rhombohedral KNbO3 [R3m] / DFT-r2SCAN / theoretical bandgap 2.85 eV
CaAl2Si2-type BaCd2As2 / WC (remark: doubtful: the gap is so narrow that the bands may be crossed or inverted) / theoretical bandgap 0.09 eV; vs expt.: band gap = 0.73 eV (powder, photoluminescence)
Tl2Al2SSe3 [P3m1] / PBEsol+D3 / theoretical bandgap 0.59 eV
GaAl2Sb3 [Imm2], -2% uniaxial strain along [010] / HSE06@PBE / theoretical bandgap 1.11 eV
Co2TiAl4 [Cm], uniaxial ε_[001] = -2.25%, ε⊥ = 0 / SCAN / theoretical bandgap 0.00 eV
In3P2Sb [P3m1] / DFT (LDA) / theoretical bandgap 0.00 eV
AuNi3Sn4 [Pmma], on the lattice of AuCu3Sn4 / DFT-r2SCAN / theoretical bandgap 0.00 eV
simple cubic Bi [Pm-3m] / WC / theoretical bandgap 0.00 eV; vs expt.: Bi (phase not stated): band gap = 0.8 eV (monolayer, planar honeycomb bonded to SiC(0001), topologically nontrivial gap)
InAlNSb [P3m1] / DFT-HSE06 / theoretical bandgap 0.00 eV
ZnH2O2, sheet / DFT-HSE06 / theoretical bandgap 3.87 eV
In3Al2Sb5 [Imm2], in the Ga3Al2Sb5 lattice / r2SCAN+rVV10 / theoretical bandgap 1.00 eV
CdMnCl4, sheet, under an in-plane biaxial strain of +1.2% / DFT-r2SCAN / theoretical bandgap 3.12 eV
Pb2Zn3S4Se [R3m] / DFT-HSE06 / theoretical bandgap 0.98 eV
WTiO4 [Cmmm] / DFT-PBE / theoretical bandgap 0.00 eV
Pb2FeTaO6 [Pmm2], -2% biaxial strain in the (010) plane / DFT-PBEsol (remark: not the ground state) / theoretical bandgap 0.00 eV
BaTlSiH [P3m1] / HSE06@PBE / theoretical bandgap 0.38 eV
bromellite (BeO) / DFT-HSE06 / theoretical bandgap 9.52 eV; vs expt.: band gap = 10.5 eV
MoSeTe [P-3m1] / r2SCAN+D3(BJ) / theoretical bandgap 0.57 eV
wurtzite CdSe [P63mc] / PBE0@PBE / theoretical bandgap 2.18 eV; vs expt.: band gap = 1.7 eV (hexagonal)
Al2AgCuCl8 [P-4] / DFT-PBE / theoretical bandgap 2.28 eV
rutile GeO2 [P42/mnm], +1.5% biaxial strain in the (001) plane / DFT-PBE / theoretical bandgap 1.11 eV; vs expt.: unstrained GeO2 (rutile, P42/mnm): band gap = 4.6 eV (single crystal, spectroscopic ellipsometry)
cubic perovskite PbSnO3 / GW (G0W0 from PBE) / theoretical bandgap 2.64 eV; vs expt.: PbSnO3 (Fd-3m): band gap = 2.8 eV (powder, UV-vis diffuse reflectance)
CuInI4 [P2/m], at 1.5 GPa / r2SCAN+rVV10 / theoretical bandgap 0.16 eV
GeSb2Se2Te2 [I-4m2], at 1 gigapascals / DFT (LDA) / theoretical bandgap 0.00 eV